GaHfIr2 (space group I4/mmm) | DFT (PBEsol) | DOS within ~0.2 eV of EF 0.226 states/eV per atom | Fermi velocity averaged over the Fermi surface 8.738 10⁵ m/s
YCo2P2 (space group I4/mmm), -0.8% biaxial strain in the (100) plane | r2SCAN meta-GGA | c-axis length 9.273 Å | ρ 6.566 g/cc | mean nearest-neighbour distance 2.361 Å | shortest center-to-vertex distance in the Co coordination polyhedron 2.212 Å | maximum first-shell bond length around cobalt 2.227 Å | lattice strain Δd/d0 of the (100) planes 0.418 %
AuNiSn (space group I4/mmm), +1.5% strain along [100], no Poisson relaxation | HSE06 hybrid DFT | DOS within ~0.2 eV of EF 0.453 states/eV per atom | E(ε) − E(0) 1.724 meV atom⁻¹ | applied uniaxial stress (σ > 0 for tension) 2.217 GPa
CaCuRuSi2 (space group I-4m2) | DFT (PBEsol) | elastic stiffness constant C33 190.8 GPa | elastic stiffness constant C44 75.73 GPa | ν (Hill average) 0.279 | longitudinal wave speed cL in a polycrystal 6.095 km/s | speed of sound (shear waves, polycrystal) 3.375 km/s | elastic Debye temperature θD 444.2 K
AlAs2In3Sb2 (space group P3m1), at a pressure of 2 GPa | GAM (remark: without LO-TO splitting) | highest-frequency Γ mode without LO–TO splitting 323 cm-1
Mg6PbO8 (space group Fm-3m) | HSE06 hybrid DFT | theoretical band gap 3.8 eV
Ba2GeSi3Sr2Zn4 (space group I4mm) | PET-OMAD-S (machine-learned potential) | bulk modulus 39 GPa
NbAgCo4 (space group F-43m) | DFT-LDA | mean atomic volume 12 Å³/atom
V2IrC (space group R3m), +1% uniaxial strain along [11-20], other dimensions held | PET-OMat-S (machine-learned potential) | lowest zone-center optical phonon frequency (negative if imaginary) 118.5 cm-1
AlInZr2 (space group Cmmm) | WC | theoretical band gap 0.0 eV
Rh3Cd (space group P63/mmc) | DFT (PBEsol) | arithmetic mean of the Voigt and Reuss shear moduli 67.25 GPa | Young's modulus (Voigt–Reuss–Hill average) 182.7 GPa | elastic stiffness constant C11 321.3 GPa | elastic stiffness constant C12 177.7 GPa | elastic stiffness constant C13 137.6 GPa | elastic stiffness constant C33 384.3 GPa
SrCd2O3 (space group Immm) | AFQMC | cohesive energy 3.795 eV/atom
HfPd2Zr (space group Pmmm) | HSE06 hybrid DFT (remark: without LO-TO splitting) | highest-frequency Γ mode without LO–TO splitting 166 cm-1
Ba2SrPbPt2O6 (space group Cm), +0.8% biaxial strain in the (010) plane | DFT (PBEsol) | mean atomic volume 16 Å³/atom
Cu3AsS4 (space group P-43m), +3% biaxial strain in the (111) plane | r2SCAN meta-GGA | theoretical band gap 0.0 eV [observed: unstrained Cu3AsS4 (Pmn21): band gap = 1.24 eV]
IPS (space group C2/m) | HSE06+D3(BJ) | E_form -0.3 eV/atom
HfRh2Zn (space group Immm) | SOGGA11 | DOS within ~0.4 eV of EF 0.313 states/eV per atom
GeSbZr (space group P4/nmm), +1% [001] uniaxial strain | DFT-LDA | DOS within ~0.2 eV of EF 0.348 states/eV per atom | E(ε) − E(0) 1.285 meV atom⁻¹ | applied uniaxial stress (σ > 0 for tension) 1.917 GPa
Al5As8Ga3 (space group R3m) | DFT (PBEsol) | mean atomic volume 23 Å³/atom
Ga2Ni4TiY (space group P-6m2) | r2SCAN meta-GGA | mean atomic volume 15 Å³/atom
Sc2InN3 (space group C2/m) | DFT (PBEsol) (remark: without LO-TO splitting) | highest-frequency Γ mode without LO–TO splitting 604 cm-1
AuTi4Zn (space group P4/mmm) | DFT (PBEsol) | lowest zone-center optical phonon frequency (negative if imaginary) 82.92 cm-1
CaLa2Ir (space group R3m), at 2 GPa | SOGGA | mean atomic volume 33 Å³/atom
stannite Ag2S4SiZn | r2SCAN+SOC | theoretical band gap 1.7 eV [observed: Ag2S4SiZn (Pc): optical gap = 3.28 eV]
K2ScF5 (space group P4/mmm) | HSE06 hybrid DFT | E_form -3.5 eV/atom
cubic magnesium dioxide, +1.5% [001] uniaxial strain | DFT (PBEsol) | lowest zone-center optical phonon frequency (negative if imaginary) 213.6 cm-1
lutetium oxysulphide (space group P6_3/mmc) | r2SCAN meta-GGA | ρ 8.859 g/cc | mean nearest-neighbour distance 2.335 Å | unit cell dimension a 3.703 Å | c-axis length 13.07 Å | ⟨d⟩ from the Lu site to its 4 NNs 2.224 Å [observed: Lu2O2S (hexagonal, P-3m1): density = 9.02 g/cm³]
MnIrTe (space group F-43m) | optB88-vdW | total magnetic moment per atom 1.3 μB per atom
In4PAs3 (space group I-42m) | DFT-LDA | elastic stiffness constant C44 39.28 GPa | ν (Hill average) 0.299 | hardness (Vickers, empirical estimate) 4.425 GPa | longitudinal wave speed cL in a polycrystal 4.286 km/s | speed of sound (shear waves, polycrystal) 2.295 km/s | elastic Debye temperature θD 255.4 K
AsCsMg (space group P4/nmm) | DFT (PBEsol) | mh* (harmonic average over directions) 0.667 m_0 | arithmetic mean of the Voigt and Reuss shear moduli 16.45 GPa | Young's modulus (Voigt–Reuss–Hill average) 39.24 GPa | elastic stiffness constant C11 59.07 GPa | elastic stiffness constant C12 7.61 GPa
Al2Se4Te (space group I4/m), at a pressure of 1.5 GPa | PET-OMat-S (machine-learned potential) | isotropic average of the lattice thermal conductivity tensor at 300 K 5.170 W m⁻¹ K⁻¹ | κL perpendicular to c at 300 K 4.402 W m⁻¹ K⁻¹ | κL along the c axis at 300 K 6.704 W m⁻¹ K⁻¹ | isotopically pure lattice thermal conductivity κ_pure at 300 K, averaged over x, y and z 5.322 W m⁻¹ K⁻¹
Pb7Se2Te5 (space group C2/m) | DFT (PBEsol) | mean atomic volume 32 Å³/atom